{"compound": "Ge1 Si1 Ti1", "space_group": "C2/m", "system": "+1.2% (001) biaxial strain", "method": "LDA", "calculated band gap [eV]": 0.0}
{"compound": "Cd3 Se2 Te1", "space_group": "P3m1", "system": "ordering with P3m1 symmetry, 17% of pairs unlike", "method": "PET-OMat-S (machine-learned potential)", "heat of formation [eV per atom]": -0.6}
{"compound": "As5 In6 P1", "space_group": "P3m1", "method": "PBE0", "calculated Eg^dir [eV]": 1.208}
{"compound": "O2 Te1", "space_group": "P2_12_12_1", "method": "HSE06@PBE", "calculated Eg^dir [eV]": 4.272, "experiment": "O2 Te1 (alpha-O2 Te1 (paratellurite), P41212): smallest direct gap = 3.79 eV (powder, diffuse reflectance spectroscopy)"}